Computed values

Q: What does r2SCAN+rVV10 give for CaPtF6 (R-3)?
A: The average volume per atom is 13.9 Å³ per atom.
In the lab, CaPtF6 (R-3) shows a volume of 14.64 Å³/atom (diffraction).